crystal  space group  system  functional  remark  result  experiment
PdNi2Ge2  No. 6  -  r2SCAN meta-GGA  -  electronic density of states near the Fermi level (within about 0.2 eV) 0.433 states/eV per atom  -
MgRuCoGe  No. 216  neutral germanium-on-magnesium antisite, 32-atom cell, chemical potentials of the pure elements  r2SCAN meta-GGA  -  defect formation energy -0.8 eV  -
Al5Se8(001) slab  No. 216  film 5.2 angstroms in thickness  DFT (PBEsol)  -  workfunction 5.7 eV  -
GaAl2N2P  No. 156  magnesium dopant on an aluminum site (site 3 of 4), 1 of 16 replaced  r2SCAN meta-GGA  -  substitution energy E_sub -0.2 eV  -
HfZrGe2O8  No. 6  neutral interstitial hydrogen atom, 24-atom cell, chemical potentials of the pure elements  LAK  doubtful: it includes the strain energy of another functional's geometry  defect formation energy 1.7 eV  -
Pt3ZnPb2  No. 63  -  r2SCAN meta-GGA  -  volumetric mass density 14.66 g/cm^3; average nearest-neighbor distance ⟨dNN⟩ 2.664 angstrom; a 11.83 angstrom; b 7.337 angstrom; cell parameter along the c axis 5.559 angstrom; Pb–neighbour distance averaged over the 6 closest atoms 2.833 angstrom  -
Pt2Ni(100) slab  No. 139  film 8.1 angstroms in thickness  r2SCAN meta-GGA  -  surface energy σ 2.2 J m⁻²  -
In2SiS3  No. 2  two-dimensional (2D) nanosheet, 1 monolayer  DFT-LDA  doubtful: it includes the strain energy of another functional's geometry  ΔEf -0.5 eV per atom  -
MgLa2Zn4In3  No. 21  silver dopant on an indium site (4-fold site), 1 of 9 replaced  HSE06 hybrid DFT  -  electronic density of states near the Fermi level (within about 0.4 eV) 0.375 states/eV per atom  -
Y8CuSe7  I4/mmm  P substituting for Se (site 2 of 2), 1 in 14  r2SCAN meta-GGA  -  a 8.157 angstrom; cell parameter along the c axis 11.53 angstrom; average of the 6 shortest interatomic distances from the doping site 2.784 angstrom; volumetric strain based on volume per atom -0.347 %  -
laurionite-type SrHOI  -  -  MACE-MPA-0 (machine-learned potential)  -  volume 24 A^3/atom  -
BaCoGa4  No. 51  nickel dopant on a cobalt site, 1 of 4 replaced  DFT-LDA  -  electronic density of states near the Fermi level (within about 0.4 eV) 0.450 states/eV per atom  -
Rh3CuAl2  No. 123  -  OFR2  -  electronic density of states near the Fermi level (within about 0.4 eV) 0.593 states/eV per atom  -
Ag2HgBr4  No. 121  neutral silver-site vacancy, 35-atom host supercell  r2SCAN+D4  -  theoretical largest energy gap near the Fermi level 1.682 eV; theoretical HOMO-LUMO energy gap ΔEHL 0.000 eV  -
Li3OsO4  No. 12  -  r2SCAN meta-GGA  not the ground state  magnetic moment 0.3 μB/atom  -
RbCdCO3F  No. 188  sodium dopant on a rubidium site, 1 of 6 replaced  optB88-vdW  doubtful: it includes the strain energy of another functional's geometry  substitution energy E_sub 0.8 eV  -
HfWO5  C2/m  neutral Xe interstitial, 28-atom cell  r2SCAN meta-GGA  -  maximum host-atom displacement 0.390 angstrom  -
Ti4V2C3N3  No. 99  neutral titanium-site vacancy (site 2 of 4), 48-atom cell, chemical potentials of the pure elements  r2SCAN meta-GGA  -  defect formation energy 6.4 eV  -
Fe2Co5Ge(100) slab  No. 55  film 4.9 angstroms in thickness  HSE06 hybrid DFT  -  workfunction 4.1 eV  -
MgHg3STe3  No. 38  -  r2SCAN meta-GGA  -  Voigt–Reuss–Hill shear modulus 12.93 GPa; Hill Young's modulus EH 35.18 GPa; highest zone-center phonon frequency of the computed cell 269.6 cm^-1; Poisson's ratio (Hill) 0.361; longitudinal wave velocity of the polycrystalline aggregate 2.994 km s⁻¹; transverse wave speed cT in a polycrystalline solid 1.398 km s⁻¹  -
HfO2  No. 31  -  DFT (PBEsol)  -  volume 11 A^3/atom  HfO2 (P21/c): volume 11.53 Å³/atom (diffraction)
V5W3Pd4  No. 107  -  DFT (PBEsol)  -  compression modulus 226 GPa  -
Ba5Ga(110) slab  No. 123  film 11.7 angstroms in thickness  HSE06 hybrid DFT  -  theoretical bandgap 0.0 eV  -
NaLiTa2S4(10-10) slab  No. 164  film 11.6 angstroms in thickness  r2SCAN+D3(BJ)-ATM  -  workfunction 4.5 eV  -